Within r²SCAN, potassium nitrite (Imm2, orthorhombic) is found to have a calculated minimum direct energy gap of 2.990 eV.
Within HSE, InGa5As6 (P3m1, trigonal) is found to have a calculated minimum direct energy gap of 0.845 eV and a hole eff. mass (directional harmonic avg.) of 0.174 mₑ.
ZrTiHf2O8 (Immm, orthorhombic) was studied in B1WC, where its calculated minimum direct energy gap equals 4.108 eV.
Within PBEsol0, MgCd4SSe4 (R3m) (on the lattice of MgZn4SSe4) is found to have a calculated minimum direct energy gap of 2.777 eV.
Within DD-r²SCANH, MgAl2Te4 (P-42m, tetragonal) (fixed MgGa2Te4 cell) is found to have a calculated minimum direct energy gap of 2.799 eV.
Within r²SCAN0, NaYW2O8 (I-4, tetragonal) (fixed NaBiW2O8 cell) is found to have a calculated minimum direct energy gap of 6.673 eV.
Within r²SCAN, CaZn3SSe3 (P3m1) is found to have a calculated minimum direct energy gap of 1.985 eV.
Within HSE06+D3, NO2 (Im-3) (at 4 GPa) is found to have a calculated minimum direct energy gap of 4.463 eV.
Cs2RbRhF6 (R-3) (+1.5% shear strain between [11-20] and [0001]) was studied in GGA-PBEsol, where its calculated minimum direct energy gap equals 2.129 eV.
Within r²SCAN, Mg3Ga2O6 (R3m, rhombohedral) (biaxially strained by -1.6% in the (0001) plane) is found to have a calculated minimum direct energy gap of 3.562 eV.
aluminum nitride (P4_2/mnm, tetragonal) was studied in DFT-LDA, where its calculated minimum direct energy gap equals 3.924 eV. In the lab, AlN (F-43m) shows a smallest direct gap of 5.93 eV (film, spectroscopic ellipsometry).
Ba3Lu4O9 (R32, rhombohedral) (biaxially strained by -1% in the (0001) plane) was studied in HSE, where its calculated minimum direct energy gap equals 4.755 eV. As measured, unstrained Ba3Lu4O9 (R3) has a band gap of 5.64 eV (powder, diffuse reflectance).
Within WC, rubidium aluminate (I-42d, tetragonal) is found to have a calculated minimum direct energy gap of 3.845 eV.
BeZn3O4 (P-4m2) was studied in HSE, where its calculated minimum direct energy gap equals 3.048 eV.
Within rMS-RPBEl, ScInSb2S6 (R3m, rhombohedral) (biaxially strained by +1.5% in the (0001) plane) is found to have a calculated minimum direct energy gap of 0.862 eV.
Within WC, ordered Sr0.75Ca0.25O (Pm-3m, cubic) (-0.5% uniaxial strain parallel to [001]) is found to have a calculated minimum direct energy gap of 3.205 eV.